We ran PET-MAD-S 1.6 (machine-learned potential) on Pd2Zr3Hf (P4mm) and found that its elastic constant C44 is 59.27 GPa, its Poisson's ratio (Hill average) is 0.356, its longitudinal speed of sound in a polycrystal is 3.993 km/s, its transverse speed of sound in a polycrystal is 1.886 km/s and its elastic Debye temperature is 233.0 K.
When Ti4HfN4 (I4/m) is calculated with SevenNet-0 (machine-learned potential), the elastic constant C44 is 95.25 GPa, the Poisson's ratio (Hill average) is 0.293, the longitudinal speed of sound in a polycrystal is 7.429 km/s, the transverse speed of sound in a polycrystal is 4.019 km/s and the elastic Debye temperature is 599.2 K.
When GaCuPt2 (I4/mmm) is calculated with PET-MAD-S 1.6 (machine-learned potential), the elastic constant C44 is 74.70 GPa, the Poisson's ratio (Hill average) is 0.339, the longitudinal speed of sound in a polycrystal is 4.228 km/s, the transverse speed of sound in a polycrystal is 2.088 km/s and the elastic Debye temperature is 289.9 K.
We ran SevenNet-0 (machine-learned potential) on SrNi2Ga2 (I4/mmm) and found that its elastic constant C44 is 8.14 GPa, its Poisson's ratio (Hill average) is 0.397, its longitudinal speed of sound in a polycrystal is 3.364 km/s, its transverse speed of sound in a polycrystal is 1.392 km/s and its elastic Debye temperature is 176.3 K.
We ran DFT-HSE06 on Ba2AuO2F (R-3m) and found that its elastic constant C44 is 11.92 GPa, its Poisson's ratio (Hill average) is 0.382, its longitudinal speed of sound in a polycrystal is 3.128 km/s, its transverse speed of sound in a polycrystal is 1.366 km/s and its elastic Debye temperature is 162.1 K.
When CuCo3 (P4/mmm) is calculated with PET-OMat-S (machine-learned potential), the elastic constant C44 is 123.5 GPa, the Poisson's ratio (Hill average) is 0.297, the longitudinal speed of sound in a polycrystal is 5.559 km/s, the transverse speed of sound in a polycrystal is 2.988 km/s and the elastic Debye temperature is 445.1 K.
We ran SevenNet-0 (machine-learned potential) on CoFe4Mn (P3m1) and found that its elastic constant C44 is 32.42 GPa, its Poisson's ratio (Hill average) is 0.359, its longitudinal speed of sound in a polycrystal is 5.380 km/s, its transverse speed of sound in a polycrystal is 2.523 km/s and its elastic Debye temperature is 376.4 K.
In the lab, Co2YGe2 (I4/mmm) shows a Debye temperature of 400 K (single crystal, calorimetric, relaxation calorimetry). We ran MACE-MPA-0 (machine-learned potential) on Co2YGe2 (P4/nmm) and found that its elastic constant C44 is 56.90 GPa, its Poisson's ratio (Hill average) is 0.338, its longitudinal speed of sound in a polycrystal is 5.079 km/s, its transverse speed of sound in a polycrystal is 2.514 km/s and its elastic Debye temperature is 333.8 K.
We ran PET-OMat-S (machine-learned potential) on Ni11CoFe4 (P4/mmm) and found that its elastic constant C44 is 133.1 GPa and its Poisson's ratio (Hill average) is 0.255.
When Sc2FePt (P4/mmm) is calculated with PET-OMat-S (machine-learned potential), the elastic constant C44 is 50.22 GPa, the Poisson's ratio (Hill average) is 0.326, the longitudinal speed of sound in a polycrystal is 4.697 km/s, the transverse speed of sound in a polycrystal is 2.386 km/s and the elastic Debye temperature is 312.9 K.
We ran EAM (force field) on Cu2Ni3Co2 (I4mm) and found that its elastic constant C44 is 101.7 GPa, its Poisson's ratio (Hill average) is 0.301, its longitudinal speed of sound in a polycrystal is 5.249 km/s, its transverse speed of sound in a polycrystal is 2.801 km/s and its elastic Debye temperature is 415.9 K.
We ran PET-OMAD-S (machine-learned potential) on Al3Pd2IrY3 (P-62m) and found that its elastic constant C44 is 42.88 GPa, its Poisson's ratio (Hill average) is 0.372, its longitudinal speed of sound in a polycrystal is 4.373 km/s, its transverse speed of sound in a polycrystal is 1.971 km/s and its elastic Debye temperature is 247.2 K.
We ran SevenNet-l3i5 (machine-learned potential) on CuAg (P4/mmm) and found that its elastic constant C44 is 43.27 GPa, its Poisson's ratio (Hill average) is 0.385, its longitudinal speed of sound in a polycrystal is 3.861 km/s, its transverse speed of sound in a polycrystal is 1.668 km/s and its elastic Debye temperature is 227.8 K.
We ran PET-OMAD-S (machine-learned potential) on Ga2Pd2ScY (P-3m1) and found that its elastic constant C44 is 26.03 GPa, its Poisson's ratio (Hill average) is 0.345, its longitudinal speed of sound in a polycrystal is 4.392 km/s, its transverse speed of sound in a polycrystal is 2.134 km/s and its elastic Debye temperature is 271.7 K.
When KMgSbCl6 (P312) is calculated with PET-OMAD-S+D3(BJ) (machine-learned potential), the elastic constant C44 is 9.36 GPa, the Poisson's ratio (Hill average) is 0.347, the longitudinal speed of sound in a polycrystal is 3.345 km/s, the transverse speed of sound in a polycrystal is 1.620 km/s and the elastic Debye temperature is 180.0 K.
When Ta2NbCo9 (R-3m) is calculated with MACE-MPA-0 (machine-learned potential), the elastic constant C44 is 86.51 GPa, the Poisson's ratio (Hill average) is 0.313, the longitudinal speed of sound in a polycrystal is 5.820 km/s, the transverse speed of sound in a polycrystal is 3.036 km/s and the elastic Debye temperature is 439.6 K.